Computed values

At the r2SCAN+D3(BJ) level, TiZrSnS2Se4 in Cm, No. 8 shows a cell volume per atom of 23.9 Å3/atom.
According to HSE06 hybrid DFT, ordered Sn0.5Ge0.5 in P3m1, No. 156 (under 1.5 GPa) has a cell volume per atom of 28.2 Å3/atom.
According to r2SCAN-L, MgYSn2 in P4/mmm, No. 123 has a cell volume per atom of 24.6 Å3/atom.
At the BLYP level, InGa3BSb5 in R3m, No. 160 shows a cell volume per atom of 30.9 Å3/atom.
According to r2SCAN+D3(BJ), PtPdTe3S in P3m1, No. 156 has a cell volume per atom of 22.5 Å3/atom.
According to vdW-DF2, ordered Sc0.25Al0.75N in Pm, No. 6 (+3% isotropic strain within the (100) plane) has a cell volume per atom of 12.4 Å3/atom.
At the r2SCAN meta-GGA level, Na4AuIBrCl in P2/m, No. 10 (uniaxially strained by -1.6% along [001]) shows a cell volume per atom of 26.9 Å3/atom.
At the SCAN level, Au3Li in Pm-3m, No. 221 shows a cell volume per atom of 15.7 Å3/atom. In experiments on it, the volume is 15.68 Å³/atom (diffraction).